Simulation summary

compound  symmetry  system  functional  result  expt.
W4PtCuAl10  I4/mmm, tetragonal  -  HSE06  elastic stiffness coefficient c33 327.5 GPa; elastic stiffness coefficient c44 105.5 GPa; Hill-averaged Poisson ratio 0.251  -
YSc4N5  C2/m, monoclinic  -  r²SCAN  unit-cell parameter a 10.77 Å; b 3.247 Å; unit-cell parameter c 7.967 Å  -
Au2Ag  I4/mmm, tetragonal  Ag-site Cd, 1-in-9 replacement  r²SCAN  electronic density of states near the Fermi level (within about 0.4 eV) 0.272 states/eV per atom  -
kagome-staircase nickel orthovanadate  -  -  HSE06  theoretical largest spacing between adjacent energy levels near the Fermi level 3.678 eV; theoretical energy of the lowest unoccupied state relative to the highest occupied state 3.678 eV; max. atomic spin moment m_s 1.734 Bohr magnetons  band gap = 2.35 eV (Kagome staircase, commensurate antiferromagnetic state, single crystal, 1.6 K, optical absorption), ordered moment = 2.28 μB (single crystal, for Ni, 0.1 K, single-crystal neutron diffraction)